Computed values

| Crystal | Space group | System | Functional | Remark | Result | experimental value |
|---|---|---|---|---|---|---|
| Ti3Zn2Al2 | Cmmm | - | PBEsol | - | density 5.12 g/cm³; energy relative to the most stable decomposition products 3 meV per atom; density of states at the Fermi level 0.94 per eV per atom | - |
| KYC8O8 | P4/mcc | (201)-oriented surface | r2SCAN | perhaps lowered by a distortion | surface energy per unit area 0.7 J/m² | - |
| GdHg3 | P63/mmc | - | PBEsol | - | shear elastic modulus 18 GPa; Young's modulus E 51 GPa | - |
| Rb2Se2 | P-62m | - | diffusion Monte Carlo on cohesion (with LDA's fixed nodes) | - | diffusion Monte Carlo cohesive energy 2.82 eV per atom | - |
| ZrTi2S | Cmcm | - | r2SCAN | - | density 5.56 g/cm³; energy relative to the most stable decomposition products -44 meV per atom; cohesive energy of the solid 5.48 eV per atom; density of states at the Fermi level 0.62 per eV per atom | - |
| RaBiO2I | Cmcm | (131)-oriented surface | r²SCAN+rVV10 | - | surface energy per unit area 0.5 J/m² | - |
| C6O3N6 | P63/m | - | QSGW with the vertex | - | fundamental gap from vertex-corrected quasiparticle self-consistent GW 7.83 eV; lowest direct QP bandgap (QSGW incl. vertex correction) 7.83 eV | - |
| CsDy2Ag3Te5 | Cmcm | - | r²SCAN+rVV10 | 4f moments left out | magnetization M 0.0 Bohr magnetons per atom | - |
| Gd3As2Te | C2/m | - | r2SCAN | the magnetic order is undecided | highest magnetic moment on any atom 7.04 Bohr magnetons; magnetic polarization J 0.00 T; spin polarization ratio at the Fermi energy (absolute value) 0.00 %; energy gain of the FM state over the most stable alternative spin configuration -12 meV per magnetic atom | - |
| Al2Si2O7 | C2/c | - | PBE0 | - | magnetization M 0.0 Bohr magnetons per atom | - |
| Na2ZnSn3 | Pmc21 | - | r2SCAN | - | average volume per atom 25 Å^3/atom | - |
| AlI3 | C2/m | - | HSE06 | - | calculated VBM–CBM gap 4.1 eV | - |
| Tm2Ni3In5 | Cmc21 | - | r2SCAN | - | shear elastic modulus 30 GPa; Young's modulus E 82 GPa | - |
| SrCaSi | Pnma | - | diffusion Monte Carlo on cohesion (with LDA's fixed nodes) | - | diffusion Monte Carlo cohesive energy 3.22 eV per atom | - |
| Ba2NbO3N | Pnma | - | HSE06 | - | calculated E_g (direct) 4.16 eV | - |
| K2LiVO4 | C2/m | - | the RPA on the volume (on r²SCAN's orbitals) | - | equilibrium volume V_0 within the random phase approximation (RPA) 15.07 Å^3/atom | volume 15.24 Å³/atom (diffraction) |